{"compound": "Sn2Cu3Ag3", "space_group": "Pmm2", "method": "PBE", "lattice constant a [Å]": 4.560, "lattice constant b [Å]": 5.937, "lattice constant c [Å]": 5.067, "density [g/cm³]": 9.099, "mean distance to the nearest neighbour [Å]": 2.798, "shortest distance from Cu to its first shell of neighbours [Å]": 2.716}
{"compound": "Ti2Nb2CN3", "space_group": "Cmmm", "system": "uniaxial strain ∥ [001]: -2.25%", "method": "PBEsol", "lattice constant a [Å]": 6.172, "lattice constant b [Å]": 8.683, "lattice constant c [Å]": 2.989, "density [g/cm³]": 6.959, "mean distance to the nearest neighbour [Å]": 2.130, "shortest distance from N to its first shell of neighbours [Å]": 2.149}
{"compound": "InGaN2", "space_group": "P3m1", "system": "+2% biaxial strain in the (0001) plane", "method": "PBE", "lattice constant a [Å]": 3.466, "lattice constant c [Å]": 5.500, "density [g/cm³]": 6.168, "mean distance to the nearest neighbour [Å]": 2.032, "shortest distance from N to its first shell of neighbours [Å]": 1.951, "longest distance from N to its first shell of neighbours [Å]": 2.204}
{"compound": "VTi2HfS8", "space_group": "Pmmm", "system": "(100) biaxial strain, ε = +2%", "method": "PBE", "lattice constant a [Å]": 3.401, "lattice constant b [Å]": 8.530, "lattice constant c [Å]": 8.573, "density [g/cm³]": 3.884, "mean distance to the nearest neighbour [Å]": 2.395, "shortest distance from Ti to its first shell of neighbours [Å]": 2.365}
{"compound": "ordered ZnS0.75Se0.25", "space_group": "P3m1", "method": "PBEsol", "lattice constant a [Å]": 3.833, "lattice constant c [Å]": 25.12, "density [g/cm³]": 4.538, "mean distance to the nearest neighbour [Å]": 2.333}
{"compound": "MoPAs", "space_group": "Cm", "system": "uniaxial strain ∥ [100]: +2.4%", "method": "r2SCAN", "lattice constant a [Å]": 9.010, "lattice constant b [Å]": 3.238, "lattice constant c [Å]": 7.635, "density [g/cm³]": 6.965, "mean distance to the nearest neighbour [Å]": 2.475, "shortest distance from Mo to its first shell of neighbours [Å]": 2.482}
{"compound": "Sn2CuAu", "space_group": "Imm2", "method": "PBEsol", "lattice constant a [Å]": 4.226, "lattice constant b [Å]": 21.11, "lattice constant c [Å]": 7.352, "density [g/cm³]": 10.09, "mean distance to the nearest neighbour [Å]": 2.650, "shortest distance from Au to its first shell of neighbours [Å]": 2.628}
{"compound": "Sn6Co2Fe4Y", "space_group": "Immm", "method": "PBE", "lattice constant a [Å]": 5.380, "lattice constant b [Å]": 8.824, "lattice constant c [Å]": 9.452}
{"compound": "LiLa2RuO6", "space_group": "P21/c", "experimental value": "a = 5.553, b = 5.601 Å (295 K, powder X-ray diffraction, on the paper's own axes)", "method": "PBE", "lattice constant a [Å]": 5.563, "lattice constant b [Å]": 5.781, "lattice constant c [Å]": 9.625, "density [g/cm³]": 6.323, "mean distance to the nearest neighbour [Å]": 2.073, "β of the conventional cell [°]": 125.2}
{"compound": "sinoite (disilicon dinitride oxide)", "system": "uniaxial strain ∥ [001]: -0.5%", "experimental value": "Si2N2O (Cmc21): a = 8.871, b = 5.491, c = 4.85 Å (diffraction, on the paper's own axes); unstrained Si2N2O (sinoite, Cmc21): density 2.84 g/cm³ (calculated density)", "method": "PBE", "lattice constant a [Å]": 8.972, "lattice constant b [Å]": 5.550, "lattice constant c [Å]": 4.871, "density [g/cm³]": 2.743, "mean distance to the nearest neighbour [Å]": 1.676, "shortest distance from O to its first shell of neighbours [Å]": 1.639}
{"compound": "α-LiH2N", "space_group": "I-4", "system": "at 4 GPa", "experimental value": "LiH2N (I-4) at ambient pressure: density 1.18 g/cm³ (given as specific gravity); LiH2N (α, tetragonal, I-4) at ambient pressure: a = 5.032, c = 10.256 Å", "method": "PBEsol", "lattice constant a [Å]": 4.693, "lattice constant c [Å]": 9.954, "density [g/cm³]": 1.391, "mean distance to the nearest neighbour [Å]": 1.278, "shortest distance from N to its first shell of neighbours [Å]": 1.030, "longest distance from N to its first shell of neighbours [Å]": 1.032}
{"compound": "PbSi3C2Ge2", "space_group": "Cmm2", "system": "-2% uniaxial strain along [001]", "method": "r2SCAN", "lattice constant a [Å]": 6.379, "lattice constant b [Å]": 7.954, "lattice constant c [Å]": 5.265, "density [g/cm³]": 5.728, "mean distance to the nearest neighbour [Å]": 2.104, "shortest distance from Pb to its first shell of neighbours [Å]": 2.501}
{"compound": "Li2FeO3", "space_group": "C2/m", "method": "PBEsol", "lattice constant a [Å]": 4.864, "lattice constant b [Å]": 8.416, "lattice constant c [Å]": 4.951, "density [g/cm³]": 4.091, "mean distance to the nearest neighbour [Å]": 1.922, "β of the conventional cell [°]": 109.4}
{"compound": "lead hafnate", "space_group": "I4/m", "system": "(001) biaxial strain, ε = +1%", "method": "PBEsol", "lattice constant a [Å]": 13.11, "lattice constant c [Å]": 3.922, "density [g/cm³]": 8.542, "mean distance to the nearest neighbour [Å]": 2.014, "shortest distance from O to its first shell of neighbours [Å]": 1.918, "longest distance from O to its first shell of neighbours [Å]": 2.049}
{"compound": "SnPb3O4", "space_group": "P4mm", "method": "rev-vdW-DF2", "lattice constant a [Å]": 3.977, "lattice constant c [Å]": 10.06, "density [g/cm³]": 8.397, "mean distance to the nearest neighbour [Å]": 2.302}
{"compound": "AlSb", "space_group": "R-3m", "experimental value": "AlSb (F-43m): density 4.26 g/cm³ (300 K)", "method": "PBEsol", "remark": "doubtful: the k-mesh, or the interpolation on it, may be too coarse", "lattice constant a [Å]": 3.223, "lattice constant c [Å]": 14.90, "density [g/cm³]": 5.529, "mean distance to the nearest neighbour [Å]": 3.103}
{"compound": "Cu2CrOF4", "space_group": "Cmcm", "method": "PBE+U", "lattice constant a [Å]": 4.070, "lattice constant b [Å]": 10.54, "lattice constant c [Å]": 9.889}
{"compound": "MgMn4S6", "space_group": "R-3", "system": "-2.4% biaxial strain in the (0001) plane", "method": "PBEsol", "lattice constant a [Å]": 5.741, "lattice constant c [Å]": 17.00, "density [g/cm³]": 4.479, "mean distance to the nearest neighbour [Å]": 2.342, "shortest distance from S to its first shell of neighbours [Å]": 2.327, "longest distance from S to its first shell of neighbours [Å]": 2.464}
{"compound": "ordered HfS1.25Te0.75", "space_group": "Pm", "system": "uniaxial strain ∥ [010]: +3%", "method": "PBE+D3(BJ)", "lattice constant a [Å]": 6.358, "lattice constant b [Å]": 3.814, "lattice constant c [Å]": 12.44, "density [g/cm³]": 6.933, "mean distance to the nearest neighbour [Å]": 2.611, "shortest distance from Hf to its first shell of neighbours [Å]": 2.512}
{"compound": "RbNiInF6", "space_group": "Imma", "method": "PBE+U", "lattice constant a [Å]": 7.476, "lattice constant b [Å]": 7.814, "lattice constant c [Å]": 10.72}
{"compound": "Al2GaAs3", "space_group": "Imm2", "method": "PBEsol", "lattice constant a [Å]": 4.024, "lattice constant b [Å]": 12.06, "lattice constant c [Å]": 5.683, "density [g/cm³]": 4.195, "mean distance to the nearest neighbour [Å]": 2.461, "shortest distance from As to its first shell of neighbours [Å]": 2.460}
{"compound": "ZnCuH3", "space_group": "Pm-3m", "system": "under 12 GPa pressure", "method": "PBE", "lattice constant a [Å]": 3.376, "density [g/cm³]": 5.694, "mean distance to the nearest neighbour [Å]": 1.828, "shortest distance from Zn to its first shell of neighbours [Å]": 1.688, "longest distance from Zn to its first shell of neighbours [Å]": 1.688, "change in volume [%]": -12.15}
{"compound": "Bi2Pb2Se5", "space_group": "P-3m1", "system": "(0001) biaxial strain, ε = -1%", "experimental value": "unstrained Bi2Pb2Se5 (Bi2Pb2Se5 type, P-3m1): a = 4.22, c = 16.42 Å", "method": "rev-vdW-DF2", "lattice constant a [Å]": 4.204, "lattice constant c [Å]": 16.95, "density [g/cm³]": 7.857, "mean distance to the nearest neighbour [Å]": 2.971, "shortest distance from Pb to its first shell of neighbours [Å]": 3.048, "longest distance from Pb to its first shell of neighbours [Å]": 3.058}
{"compound": "CoFe3B2", "space_group": "Fmm2", "system": "(010) biaxial strain, ε = +0.8%", "method": "LDA", "lattice constant a [Å]": 4.121, "lattice constant b [Å]": 6.881, "lattice constant c [Å]": 7.057, "density [g/cm³]": 8.234, "mean distance to the nearest neighbour [Å]": 2.093, "shortest distance from B to its first shell of neighbours [Å]": 2.061}